Simulation summary

Task: estimate the rev-vdW-DF2 result for In2Al2N3Sb (P3m1) (at 1 GPa).
Answer: calculated band gap E_g 0.00 eV

Q: What does PBE0@PBE give for a sheet of CdCl2?
A: The conduction band minimum below the vacuum level is 3.13 eV.

Task: estimate the LAK result for In2GaAlO6 (No. 8) (biaxially strained by +2% in the (001) plane).
Answer: electron effective mass m* 0.26 mₑ

Task: estimate the GGA-PBEsol result for ScCo4Al8 (I4/mmm) (-1.6% biaxial strain in the (110) plane).
Answer: volume 13.2 Å³ per atom

Q: What does GGA-PBEsol give for MgZnO2 (No. 166) (biaxially strained by -3% in the (0001) plane)?
A: The calculated band gap E_g is 2.72 eV.
Measurements on MgZnO2 (alloy, P63mc) find a band gap of 4.5 eV (film).

Task: estimate the GGA-PBEsol result for Mn2STe (No. 166) (+2.4% [0001] uniaxial strain).
Answer: strain averaged over the two transverse directions -0.461 %

Q: What does GGA-PBEsol give for CdMnPI (No. 8) (biaxially strained by -1% in the (001) plane)?
A: The magnetic moment per atom is 0.00 μB/atom.

Task: estimate the GGA-PBE result for B8N7P (No. 8) (+1.6% [100] uniaxial strain).
Answer: lattice parameter a 8.950 Å, length of lattice vector b 2.643 Å, cell parameter along the c axis 9.217 Å, ρ_calc 3.336 g/cm^3, mean NN distance 1.595 Å and shortest B–neighbor distance in the first coordination shell 1.558 Å

Q: What does GGA-PBE give for CaCuO2 (No. 123)?
A: The volume is 12.1 Å³ per atom.

Task: estimate the GW (G0W0 from PBE) result for W2SSe3 (P3m1) (+1% uniaxial strain along [1-100], other dimensions held).
Answer: calculated band gap E_g 1.19 eV

Q: What does MACE-MPA-0 (machine-learned potential) give for PdPtSbBi (No. 156) ([11-20], [0001] shear strain component = +1.8%)?
A: The elastic strain energy is 0.566 meV per atom and the shear stress σ_s is 0.451 GPa.

Task: estimate the GGA-PBEsol result for orthorhombic BaF2 (Pnma) (remark: doubtful).
Answer: electron effective mass m* 0.79 mₑ

Task: estimate the GGA-PBEsol result for θ-TaN (biaxially strained by -2% in the (0001) plane).
Answer: density of states within about 0.2 eV of the Fermi energy 0.033 states/eV per atom, elastic strain energy 24.26 meV per atom and mean biaxial stress (tension positive) -18.15 GPa

Task: estimate the rev-vdW-DF2 result for CoNiGeSi (No. 31).
Answer: density of states within about 0.2 eV of the Fermi energy 0.370 states/eV per atom

Q: What does HSE06@PBE give for cubic perovskite CsHgF3 (biaxially strained by +2.4% in the (001) plane)?
A: The calculated band gap E_g is 2.46 eV.

Task: estimate the rev-vdW-DF2 result for cubic BaMoO3 (biaxially strained by +2% in the (110) plane).
Answer: volume 13.6 Å³ per atom

Q: What does rev-vdW-DF2 give for In2PI (No. 187)?
A: The E_form is -0.13 eV per atom.

Task: estimate the PBE+rVV10L result for YAlInN3 (No. 156).
Answer: harmonic average of the effective mass of holes over crystal directions 0.672 mₑ

Task: estimate the GGA-PBE result for YGa3Te4 (No. 97).
Answer: E_form -0.45 eV per atom

Q: What does r²SCAN give for tetragonal CsO2 (I4/mmm) (at 2 GPa)?
A: The density of states within about 0.2 eV of the Fermi energy is 2.144 states/eV per atom and the avg. Fermi velocity v_F is 0.936 10⁵ m/s.

Task: estimate the r²SCAN result for Mg4SeTe3 (No. 6).
Answer: static relative permittivity 7.3

Task: estimate the GFN1-xTB (tight binding) result for PbSi9 (I-4) (+1.8% shear strain between [110] and [001]).
Answer: calculated lowest direct bandgap 0.568 eV

Task: estimate the GGA-PBEsol result for Ga3V3N8 (No. 174) (+3% [0001] uniaxial strain).
Answer: strain averaged over the two transverse directions -0.950 %

Q: What does GGA-PBE give for face-centered cubic Co?
A: The density of states within about 0.2 eV of the Fermi energy is 1.191 states/eV per atom, the avg. Fermi velocity v_F is 3.681 10⁵ m/s, the spin polarization near the Fermi level is -74.42 %, the Hill shear modulus is 98.87 GPa, the E_Hill is 255.5 GPa and the elastic stiffness constant C11 is 283.1 GPa.
Experimentally, Co (Fm-3m) has a Young's modulus of 199.7 GPa (β (fcc), 298 K) and a C11 of 225 GPa (298 K). Experimentally, Co (P63/mmc) has a shear modulus of 80 GPa (298 K).

Q: What does HSE06@PBE give for a sheet of Ca2SnSe6O?
A: The calculated band gap E_g is 2.59 eV.

Task: estimate the vdW-DF-cx result for HfSnO4 (No. 166) (5 GPa).
Answer: volume 10.9 Å³ per atom

Task: estimate the r²SCAN result for CoPt3Si4 (No. 6) (biaxially strained by +1% in the (001) plane).
Answer: lattice parameter a 5.457 Å, length of lattice vector b 3.565 Å, cell parameter along the c axis 5.875 Å, ρ_calc 10.99 g/cm^3, mean NN distance 2.357 Å and shortest Co–neighbor distance in the first coordination shell 2.315 Å

Q: What does SCAN give for VNbO4 (No. 115)?
A: The magnetic moment per atom is 0.33 μB/atom.

Task: estimate the Tersoff (force field) result for moissanite-6H (SiC) (P63mc configuration 2 prior to optimization).
Answer: volume 10.4 Å³ per atom
Measurements on it find a volume of 10.36 Å³/atom (6-layer polytype, diffraction).

Q: What does GGA-PBEsol give for NiSi2 (Fm-3m) (at 1.5 GPa) (remark: without LO-TO splitting)?
A: The maximum zone-center phonon frequency (no LO-TO splitting) is 341 cm-1.

Q: What does GGA-PBE give for CuPt-ordered AlGaAs2?
A: The compression modulus is 64 GPa.

Task: estimate the GGA-PBEsol result for LuVCd (I4mm) (on the lattice of ScVCd).
Answer: mean NN distance 2.836 Å and mean distance between the lutetium site and the 12 closest atoms 2.985 Å